Simulation summary

## K5CuAs2 (R-3m)
HSE06 results
remark: doubtful
hole eff. mass (directional harmonic avg.): 1.284 m0

## Ag₆AlCd (P4/mmm)
HSE06 results
enthalpy of formation: -0.1 eV per atom

## Mo₃S₅Te (P3m1)
TM results
remark: doubtful: it includes the strain energy of another functional's geometry
enthalpy of formation: -0.6 eV per atom

## Ga₅In₃S₃Se₅ (P3m1), +1.5% biaxial (0001) strain at constant perpendicular cell length
rev-vdW-DF2 results
hole eff. mass (directional harmonic avg.): 0.180 m0
E_strained − E_unstrained: 3.336 meV atom⁻¹
average in-plane stress (tensile positive): 1.486 GPa

## AgAl₄Cu₃O₈ (R3̄m)
r2SCAN results
me*: 0.67 m0

## CuRuTa₂ (P4/mmm)
PET-OMat-S (machine-learned potential) results
remark: without LO-TO splitting
highest phonon wavenumber at q = 0 (without LO–TO splitting): 171 cm-1

## 2H-S₂Sn (P3̄m1), +2.4% [11̄00]/[112̄0] shear strain
LDA results
hole eff. mass (directional harmonic avg.): 1.120 m0

## C6H5N3OS (P21), at 6 GPa
PET-MAD-S 1.6+D3(BJ) (machine-learned potential) results
volume: 8 Å³ per atom
expt.: C6H5N3OS (P21) at ambient pressure: volume 10.86 Å³/atom (diffraction)

## Rb2SiH5F (I4mm)
HSE06 results
calculated E_gap: 3.9 eV

## AlLaO₅Ti (C2/c)
r2SCAN results
mean bond length between the Ti site and its 4 nearest neighbours: 1.812 Å

## Al₈W (I4/mmm)
PBEsol results
volume: 16 Å³ per atom

## Br₂Cl₄Cs₂S (I4/mmm)
PET-OMat-S (machine-learned potential) results
enthalpy of formation: -1.1 eV per atom

## Ba₃O₂₄Sr₅Ti₈ (P4/mmm), (110) plane strained biaxially by +3%
PET-OMat-S+D3(BJ) (machine-learned potential) results
volume: 13 Å³ per atom

## LaNi₂S₄ (I4₁/a), opposite spins on successive (001) layers
r2SCAN results
DOS within ~0.4 eV of EF: 0.469 states/eV per atom
max. atomic spin moment ms: 0.489 μ_B

## In₄Ti₇ (R3̄m), +0.5% axial strain in the [0001] direction
BEEF-vdW results
remark: doubtful
max. atomic spin moment ms: 0.572 μ_B

## C₁₈H₁₄O₂S₂ (P1̄), under an applied pressure of 2 GPa
rVV10 results
volume: 9 Å³ per atom
expt.: C18H14O2S2 (P-1) at ambient pressure: volume 10.94 Å³/atom (293 K, diffraction)